DFT results

* FeRe2O8 (space group C2/m): r²SCAN+U+rVV10 V/N 14.4 Å³ per atom
* LiCuFe4O8 (space group R3m): r2SCAN theoretical density 4.97 g/cm^3, decomposition energy (negative if stable) 58 meV/atom, cohesive energy E_c 4.87 eV atom⁻¹, D(E_F) 0.25 per eV per atom
* BeFeF4 (space group Cmcm): PBE largest local moment 3.33 Bohr magnetons, μ_0M 0.00 T, energy gain of the FM state over the most stable alternative spin configuration -1 meV per magnetic atom
* CsNb2I7 (space group Fdd2): r²SCAN+rVV10 current spin polarization P (maximized over direction) 0.0 %, maximal altermagnetic spin-splitting energy 0.00 eV, average altermagnetic spin splitting 0.000 eV, energy of the lowest non-altermagnetic order relative to the lowest altermagnetic order -6.8 meV per magnetic atom
* NbNiSi (space group Pnma): r2SCAN V/N 13.4 Å³ per atom
* Cs2Ta3I9 (space group C2/m): rev-vdW-DF2 theoretical density 6.10 g/cm^3, decomposition energy (negative if stable) 18 meV/atom
* CsH4BO4 (space group C2): r²SCAN+rVV10 ΔH_f -1.64 eV atom⁻¹
* K3MoSbF5 (space group P-1): r²SCAN+U ΔH_f -2.45 eV atom⁻¹
* CsAuTe (space group I4/mmm): HSEsol V/N 49.6 Å³ per atom [lab value: CsAuTe (Pmma): volume 39.55 Å³/atom (diffraction)]
* Cu2GeTe3 (space group Imm2): r2SCAN V/N 26.8 Å³ per atom
* Mn7O8(AsO4) (space group P-4m2): r2SCAN V/N 11.4 Å³ per atom
* MnTiO4 (space group Pmmm): r²SCAN+U theoretical density 4.67 g/cm^3
* α-SrTa2O6: HSE06 theoretical smallest direct band-gap energy E_g,dir 4.84 eV, theoretical density 7.63 g/cm^3, decomposition energy (negative if stable) -27 meV/atom [lab value: band gap 4.4 eV (orthorhombic)]
* Zr2TiIn (space group P4/mmm): PBE magnetic moment per atom 0.00 μ_B/atom
* CsBaIr (space group Pnma): PBE theoretical density 7.27 g/cm^3, decomposition energy (negative if stable) 281 meV/atom, cohesive energy E_c 3.06 eV atom⁻¹
* KPbLuF6 (space group Amm2): PBE magnetic moment per atom 0.00 μ_B/atom
* Heusler YbAu2In: PBE magnetic moment per atom 0.00 μ_B/atom
* Mn2IrPt2Cu3 (space group P4/mmm): r2SCAN magnetic moment per atom 0.00 μ_B/atom
* Si5O8Br4 (space group I-4): HSE06 theoretical smallest direct band-gap energy E_g,dir 6.54 eV
* GdSI (space group Pmmn): PBE theoretical smallest direct band-gap energy E_g,dir 1.81 eV
* tetragonal VIr: r2SCAN theoretical density 14.71 g/cm^3, cohesive energy E_c 6.46 eV atom⁻¹, D(E_F) 0.784 per eV per atom
* BaMn2P2 (space group I4/mmm): r²SCAN+rVV10 current spin polarization P (maximized over direction) 0.0 %, maximal altermagnetic spin-splitting energy 0.00 eV, average altermagnetic spin splitting 0.000 eV
* MnCo2 (space group Cmmm): r2SCAN theoretical density 8.22 g/cm^3, decomposition energy (negative if stable) -41 meV/atom, cohesive energy E_c 4.38 eV atom⁻¹, D(E_F) 0.24 per eV per atom
* RbLu(CO3)2 (space group P21/m): PBE0 theoretical energy band gap 6.76 eV